First-principles data

At the HSE level, MgSn2O5 (space group Cmcm) shows a computed band gap of 3.6 eV.
At the GW (G0W0@r2SCAN) level, cubic MgO2 (start: r²SCAN) shows a computed band gap of 8.2 eV. Experimentally, MgO2 (Pa-3) has an optical gap of 4.41 eV (nanostructure, UV-Vis absorption).